Compound & Space group & Case & measured & Theory & Remark & Result \\
\hline
S$_8$VWZr$_2$ & - & atomically thin sheet & - & DFT (LDA) & not the ground state & average DOS within approximately ±0.2 eV of the Fermi level 0.602 states/eV per atom \\
elemental tantalum & Im$\bar{3}$m & - & - & DFT-PBE & - & average DOS within approximately ±0.2 eV of the Fermi level 1.347 states/eV per atom; average v$_F$ 5.898 10⁵ m/s \\
BiKO$_2$ & R$\bar{3}$m & - & BiKO2 (C2/c): volume = 18.92 Å³/atom (diffraction) & SevenNet-0 (machine-learned potential) & - & V/N 18.0 Å^3/atom \\
ordered W$_{0.75}$Mo$_{0.25}$Se$_2$ & Pmm2 & [010] axis strained uniaxially by +1.2% & - & PBE+D3(BJ) & - & V/N 20.0 Å^3/atom \\
fcc platinum monohydride & - & - & - & DFT-PBEsol & - & average DOS within approximately ±0.2 eV of the Fermi level 0.264 states/eV per atom; average v$_F$ 7.317 10⁵ m/s \\
ordered Mg$_{0.25}$Zn$_{0.75}$O & I$\bar{4}$2m & - & Mg0.25Zn0.75O (alloy, P63mc): band gap = 3.83 eV (film, optical absorption) & HSE06@PBE & - & calculated minimum direct band gap 2.992 eV \\
C$_4$HfTa$_2$W & R3m & biaxially strained by -1% in the (0001) plane & - & DFT-r2SCAN & - & lattice parameter along the a axis 3.131 Å; unit-cell edge length c 62.52 Å; ρ 14.50 g/cm3; average distance from each atom to its closest neighbor 2.215 Å; shortest C–X distance (X in the first shell) 2.186 Å; distance from C to its farthest first-shell neighbor 2.271 Å \\
ordered Ga$_{0.5}$Al$_{0.5}$BN$_2$ & R3m & - & - & DFT-PBEsol & - & static relative permittivity 10.3 \\